First-principles data

Crystal	Space group	System	Functional	Remark	Result	experiment
CuCsO₂	Cmcm, orthorhombic	-	TPSS	-	calculated smallest direct gap 1.369 eV	-
PdPtGeSi	Pm	-4.5% biaxial strain in the (100) plane	DFT-PBE	-	volume 15.4 Å³/atom	-
Cu₃MgO₄	P3m1, trigonal	-	MACE-MPA-0 (machine-learned potential)	without LO-TO splitting	highest zone-center phonon frequency 522 cm-1	-
SnZn5S6	P3m1	-	DFT-PBEsol	-	volume 20.9 Å³/atom	-
Mo₂W₂SeTe₇	P3m1, trigonal	biaxially strained by -3% in the (0001) plane	rev-vdW-DF2	-	strain normal to the (0001) plane 1.535 %	-
Pt₂Fe₅Cu	Cmmm, orthorhombic	-	WC	-	net magnetic moment 1.86 μB/atom	-
geversite (PtSb₂)	-	-	DFT-PBEsol	-	volume 22.5 Å³/atom	volume = 22.28 Å³/atom (diffraction)
HfO₂	P4₂/nmc, tetragonal	-	HSE06@PBE	-	calculated smallest direct gap 6.587 eV	HfO2 (phase not stated): smallest direct gap = 5.9 eV
TiRuPtSi2	I-4m2	-	PET-OMat-S (machine-learned potential)	-	volume 15.4 Å³/atom	-
Si3Sb4	Fd-3m	-	SevenNet-0 (machine-learned potential)	-	lowest optical phonon at the zone centre (negative if imaginary) -91.50 cm⁻¹	-
marcasite FeS2	Pnnm	+3% biaxial strain in the (001) plane, other dimensions held	DFT-PBE	doubtful	static dielectric constant 29.5	unstrained FeS2 (Pa-3): static permittivity = 24.11
pyrite-type CdSe2	Pa-3	+1% biaxial strain in the (001) plane	DFT-PBE	-	mean electron effective mass 0.43 m_e	-
NiCo₂Mn₃Ge₆	Cmmm, orthorhombic	-	DFT-PBEsol	-	density 7.717 g/cm³; mean distance to the nearest neighbour 2.430 Å; lattice constant a 4.994 Å; lattice constant b 8.506 Å; lattice constant c 7.874 Å; mean distance from the Ni site to its 10 nearest neighbours 2.454 Å	-
ZrTi₂PbO₆	P4/mmm, tetragonal	-	DFT-PBE	-	volume 11.9 Å³/atom	-
C15 W₂Hf	Fd3̄m, cubic	-	DFT-PBE	without LO-TO splitting	highest zone-center phonon frequency 263 cm-1	-
Al₂InPAs₂	Cm, monoclinic	-	DFT-PBEsol	-	volume 23.6 Å³/atom	-